Calculated properties

Compound; Symmetry; Case; Theory; Result; lab value
IrCoSi2; P21; -1.2% uniaxial strain along [001]; DFT-PBE; V/N 12.3 Å3/atom; -
Ta4WTiC6; C2/m; +2.4% biaxial strain in the (100) plane; DFT-PBE; computed E_gap 0.00 eV; -
monoclinic Ba2BiTaO6; -; -; r2SCAN+D3(BJ)-ATM; ΔE relative to Fm-3m -16.22 meV/atom; -
Sc3InN4; C2/m; -3% biaxial strain in the (001) plane; DFT (LDA); me* 0.40 m₀; -
SnReS2Se2; P3m1; +0.5% biaxial strain in the (0001) plane; rev-vdW-DF2; V/N 22.0 Å3/atom; -
ZnSiO3; Ibam; -; DFT-PBEsol; computed E_gap 3.41 eV; -
CaMgZn4As4; P2/m; -; DFT-r2SCAN; computed E_gap 0.47 eV; -
Ba2ZrTiO6; P4/mmm; +4.5% uniaxial strain along [001], other dimensions held; DFT (LDA); computed E_gap 1.80 eV; unstrained Ba2ZrTiO6 (alloy, Pm-3m): band gap = 3.3 eV (diffuse reflectance)
Ti3MoN2; C2; -; DFT-PBE; V/N 12.6 Å3/atom; -
tetragonal MoSi2; -; -; DFT-PBE; E_form -0.49 eV/atom; formation enthalpy = -131.9 kJ/mol (tetragonal)
Al2O3; C2/m; on the lattice of Ga2O3; DFT-PBE; computed E_gap 3.40 eV; unstrained Al2O3 (θ, C2/m): band gap = 7.4 eV
InGa2P3; I-4m2; -; HSE06@PBE; computed E_gap 2.02 eV; -